formula  space group  case  method  remark  result  experimental value
RbBrO3  #160  positive charge carriers (holes)  r2SCAN + spin-orbit coupling  -  S at carrier concentration 1e+18 cm⁻³ and T = 900 K 800 μV/K; S at carrier concentration 1e+19 cm⁻³ and T = 900 K 602 μV/K; S at carrier concentration 1e+20 cm⁻³ and T = 900 K 405 μV/K; S at carrier concentration 1e+21 cm⁻³ and T = 900 K 219 μV/K  -
CaMgGe2O6  C2/c  -  r²SCAN  -  centre of the most intense infrared absorption band 779 cm⁻¹; intensity of the strongest IR band 851 km/mol; IR intensity summed over all modes 5885 km/mol; max. polar LO freq. 886 cm⁻¹  -
BiMg2O2(PO4)  Pnma  -  r²SCAN  -  per-axis rms displacement of Bi atoms from equilibrium at 0 K 0.031 angstrom; per-axis rms displacement of Mg atoms from equilibrium at 0 K 0.050 angstrom; per-axis rms displacement of P atoms from equilibrium at 0 K 0.041 angstrom; per-axis rms displacement of O atoms from equilibrium at 0 K 0.060 angstrom  -
Ba3Se2S  Immm  at 600 K  r2SCAN+rVV10  -  lattice thermal conductivity along the a axis 2.5 W/m·K; lattice thermal conductivity κ_l in the b direction 2.6 W/m·K; lattice thermal conductivity κ_l in the c direction 2.4 W/m·K  -
RbZnBP2O8  #2  at T = 300 K  r²SCAN  -  Λ_median of heat-carrying phonons 10 nm; median heat-carrier speed 2.2 km s⁻¹; median relaxation time of heat-carrying phonons 4.4 ps  -
NaInSi2O6  C2/c  at 300 K  r²SCAN  -  lattice thermal conductivity along the a axis 3.8 W/m·K; lattice thermal conductivity κ_l in the b direction 3.4 W/m·K; lattice thermal conductivity κ_l in the c direction 6.4 W/m·K  -
ZrAsO4  #8  -  r²SCAN  -  maximum longitudinal piezoelectric coefficient e_33* 0.34 C/m2; piezoelectric coefficient d_33 maximized over crystal orientation 3.1 pC/N; highest shear-mode piezoelectric charge coefficient 7.1 pC/N; absolute hydrostatic piezoelectric constant d_h 1.1 pC/N; highest longitudinal piezoelectric coefficient g 29.7 mV m/N; max. thickness-mode k² 0.8 %  -
EuRu2As2  I4/mmm  -  r²SCAN  -  net magnetic moment μ 1.38 μB/atom  saturation moment per atom = 1.352 μB (polycrystal, 2 K, SQUID magnetometry in 10 kOe)
layered hexagonal MgMoN2  -  -  r²SCAN  -  Mg c-axis RMS displacement at 298 K 0.060 angstrom; rms thermal displacement of Mg atoms normal to the c axis at 298 K 0.060 angstrom; Mo c-axis RMS displacement at 298 K 0.040 angstrom; rms thermal displacement of Mo atoms normal to the c axis at 298 K 0.038 angstrom; N c-axis RMS displacement at 298 K 0.053 angstrom; rms thermal displacement of N atoms normal to the c axis at 298 K 0.056 angstrom  -
Zn(N3)2  #14  positive charge carriers (holes)  r2SCAN + spin-orbit coupling  -  maximum S²σ/τ at 300 K 8.0 ×10¹⁰ W/(m K² s); maximum S²σ/τ at 600 K 12 ×10¹⁰ W/(m K² s); maximum S²σ/τ at 900 K 14 ×10¹⁰ W/(m K² s)  -
Na4ScSbO6  #5  -  r²SCAN  without LO-TO splitting  maximum zone-center phonon frequency (no LO-TO splitting) 601 cm⁻¹  -
CaAl12O19  #186  -  r²SCAN  -  electron Fröhlich coupling constant 2.55; electron polaron binding energy E_p 189 meV; electron effective mass including polaronic renormalisation 0.74 m_0; hole Fröhlich coupling constant 5.64; mean LO phonon frequency ω_LO 72 meV  -
Ge3Te2Se  P3m1  at 600 K  r2SCAN+rVV10  -  Λ_median of heat-carrying phonons 4.5 nm; median heat-carrier speed 1.7 km s⁻¹; median relaxation time of heat-carrying phonons 2.5 ps  -
Ti3Ni4Bi2Sb2  I-42m  -  r²SCAN  -  Raman shift Δν̃ of the most intense peak 250 cm⁻¹; percentage of the total Raman spectral area in the strongest line 26; differential Raman cross section per unit volume of the strongest line 2700 ×10⁻⁹ per cm per sr; Raman efficiency (total) 10000 ×10⁻⁹ per cm per sr; orientationally averaged clamped-ion permittivity 21.51  -
Mg2VN3  #36  -  r²SCAN  -  index of refraction for a-polarized light 2.369; n (E ∥ b) 2.338; n_c 2.447  -
Ba3W2O9  #167  negative charge carriers (e⁻)  HSE06 + spin-orbit coupling  -  S at carrier concentration 1e+18 cm⁻³ and T = 600 K -769 μV/K; S at carrier concentration 1e+19 cm⁻³ and T = 600 K -571 μV/K; S at carrier concentration 1e+20 cm⁻³ and T = 600 K -372 μV/K; S at carrier concentration 1e+21 cm⁻³ and T = 600 K -171 μV/K  -
KAs4O6Br  #191  negative charge carriers (e⁻)  r2SCAN + spin-orbit coupling  -  S at carrier concentration 1e+18 cm⁻³ and T = 300 K -573 μV/K; S at carrier concentration 1e+19 cm⁻³ and T = 300 K -379 μV/K; S at carrier concentration 1e+20 cm⁻³ and T = 300 K -210 μV/K; S at carrier concentration 1e+21 cm⁻³ and T = 300 K -84 μV/K  -
Cs2SrP2O7  #15  -  r²SCAN  -  electronic dielectric constant 2.63; ε_ion 5.07; refraction index 1.62; double refraction 0.031; normal-incidence reflectivity from ε_∞ 0.056; electronic contribution to the polarizability 17.5 Å³ per formula unit  -
Ge2MoO6  #15  -  r2SCAN+U  -  net magnetic moment μ 0.22 μB/atom  -
Gd3AlVS7  #173  at T = 600 K  r²SCAN  -  frequency ω at which the normalized cumulative κ_L reaches 50% 36 cm⁻¹; frequency ω at which the normalized cumulative κ_L reaches 90% 120 cm⁻¹  -
Bi4Si3O12  I-43d  -  r²SCAN  signs depend on the cell's orientation  r41 -0.41 pm/V  -
Ca2CuZn2P3  #194  positive charge carriers (holes)  HSE06 + spin-orbit coupling  -  S at carrier concentration 1e+18 cm⁻³ and T = 600 K 541 μV/K; S at carrier concentration 1e+19 cm⁻³ and T = 600 K 345 μV/K; S at carrier concentration 1e+20 cm⁻³ and T = 600 K 162 μV/K  -
Sr6Bi2O11  #1  -  r²SCAN  -  refractive index for light polarized at θ = 89° from z and φ = 161° from x 1.942; refractive index for light polarized at θ = 60° from z and φ = 71° from x 1.957; refractive index for light polarized at θ = 30° from z and φ = −107° from x 1.986  -
Li3VO4·8H2O  #1  -  r2SCAN+rVV10 and r2SCAN  -  centre of the most intense infrared absorption band 3101 cm⁻¹; intensity of the strongest IR band 6062 km/mol; IR intensity summed over all modes 44534 km/mol; max. polar LO freq. 3350 cm⁻¹  -
ZrTe4  P4/mcc  -  r2SCAN+rVV10  -  highest phonon frequency ω_max 222 cm⁻¹; average phonon frequency 115 cm⁻¹; Debye characteristic temperature from the first moment of the phonon spectrum 221 K; widest phononic band gap 0 cm⁻¹; phonon zero-point energy E_ZP 21.4 meV/atom; specific heat c_v at 298 K 0.201 J/(g K)  -
Y3MgRh3Zn2  #38  -  r²SCAN  -  dimensionless electron–phonon coupling (EPC) strength λ 0.37; partial λ of the lowest three phonon branches relative to λ_tot 28 %; superconducting critical temperature T_c 0.00 K; anisotropic T_c 0.10 K; electronic specific heat coefficient γ including electron-phonon enhancement 13 mJ/(K² mol of formula units); total DOS at the Fermi level (both spins) 0.44 per eV per atom  -
rhombohedral Cr2S3  #148  -  r²SCAN  -  specific heat c_v at 298 K 0.544 J/(g K)  -
InZr3F15  #167  -  r²SCAN  -  In c-axis RMS displacement at 298 K 0.076 angstrom; rms thermal displacement of In atoms normal to the c axis at 298 K 0.068 angstrom; Zr c-axis RMS displacement at 298 K 0.057 angstrom; rms thermal displacement of Zr atoms normal to the c axis at 298 K 0.064 angstrom; F c-axis RMS displacement at 298 K 0.107 angstrom; rms thermal displacement of F atoms normal to the c axis at 298 K 0.113 angstrom  -
Ca2AgCuF8  #2  -  r2SCAN and HSE06  -  electronic dielectric constant 2.41; ε_ion 4.14; refraction index 1.55; double refraction 0.155; normal-incidence reflectivity from ε_∞ 0.047; electronic contribution to the polarizability 12.2 Å³ per formula unit  -
BaNd2PtO5  P4/mbm  at 600 K  r²SCAN  -  Λ_median of heat-carrying phonons 3.6 nm; median heat-carrier speed 2.3 km s⁻¹; median relaxation time of heat-carrying phonons 1.9 ps  -
GdVO3  #62  -  r2SCAN+U  -  per-axis rms displacement of Gd atoms from equilibrium at 298 K 0.066 angstrom; per-axis rms displacement of V atoms from equilibrium at 298 K 0.057 angstrom; per-axis rms displacement of O atoms from equilibrium at 298 K 0.073 angstrom  -
TbRuAsO  #129  positive charge carriers (holes)  r2SCAN + spin-orbit coupling  The undoped crystal's own electrons and holes change the coefficient by 10 μV/K or more up to 10²¹ per cm³ at 300 K, up to 10²¹ at 600 K and up to 10²¹ at 900 K, and the second set's often at heavier doping and lower temperature too. Those values hang on the overlap, and on giving electrons and holes the same relaxation time. r2SCAN can close a real gap. In the DFT code and without spin-orbit coupling, HSE06 gives these bands no gap  S at carrier concentration 1e+18 cm⁻³ and T = 600 K 9 μV/K; S at carrier concentration 1e+19 cm⁻³ and T = 600 K 9 μV/K; S at carrier concentration 1e+20 cm⁻³ and T = 600 K 8 μV/K; S at carrier concentration 1e+21 cm⁻³ and T = 600 K 6 μV/K  -